First-principles data

HSE06 run on ordered W0.75Mo0.25S2 (Pmm2), neutral sulfur monovacancy (site 3 of 4), cell size N_atoms = 24 finished: calculated largest gap near E_F = 0.838 eV, calculated highest occupied to lowest unoccupied eigenvalue gap = 0.838 eV [lab value: W0.75Mo0.25S2 (alloy, P63/mmc): band gap = 2.27 eV (1 layer, 300 K, scanning tunnelling spectroscopy)]
rev-vdW-DF2 run on C (carbon) (R-3m), neutral carbon self-interstitial, relative to the pure elements, supercell of 36 atoms finished: ΔE_f = 8.4 eV
WC run on Co (Fm-3m), (001) surface, 6.9 Å film (remark: doubtful: it includes the strain energy of another functional's geometry) finished: γ_surf = 2.9 J/m^2 [lab value: Co (Fm-3m): mean surface energy = 1.95 J/m² (solid at melting point)]
PBEsol run on Cd4SnSiO8 (P2/m) finished: ρ_calc = 7.251 g/cm^3, average nearest-neighbor distance ⟨d_NN⟩ = 2.038 Å, unit-cell parameter a = 5.533 Å, cell parameter along the b axis = 3.069 Å, c = 9.773 Å, angle β between the conventional lattice vectors a and c = 91.79 degrees
PBE run on NaMnP(100) (P4/nmm), 9.4 Å thick film finished: γ_surf = 0.9 J/m^2
PBEsol run on orthorhombic TiNiSi (Pnma), (010) surface, 5.4 Å film finished: average nearest-neighbor distance ⟨d_NN⟩ = 2.343 Å, height difference between the highest and lowest nuclei in the film = 3.967 Å, minimum atomic pair distance r_min = 2.249 Å
PBE run on PdTeSe (C2/m), (001) surface, 17.3 Å film finished: workfunction = 4.7 eV
PBEsol run on Sr4As2O (I4/mmm), (100) surface, 4.8 Å film finished: average nearest-neighbor distance ⟨d_NN⟩ = 2.711 Å, height difference between the highest and lowest nuclei in the film = 2.720 Å, minimum atomic pair distance r_min = 2.415 Å
PBEsol run on Ga13C2, thin film exposing the (0001) face, ≈12 Å thick, Ga → Sn substitution at the outermost Ga sites finished: average nearest-neighbor distance ⟨d_NN⟩ = 2.203 Å, separation of the outermost nuclei along the surface normal = 11.69 Å, distance from a substituted site to the nearest host atom in the film = 2.217 Å
PBE0@PBE run on ordered Mg0.5Zn0.5O, thin film exposing the (110) face, approx. thickness: 8 Å, orientation: {100} (parent cubic basis) finished: calculated VBM–CBM gap = 3.8 eV
PBEsol run on β-copper(I) gallium oxide finished: average volume per atom = 12 Å^3/atom [lab value: volume = 11.90 Å³/atom (293 K, diffraction)]
PBEsol run on ordered InAs0.5P0.5 (P-4m2), neutral antisite indium on the phosphorus sublattice, relative to the pure elements, supercell of 32 atoms finished: ΔE_f = 2.2 eV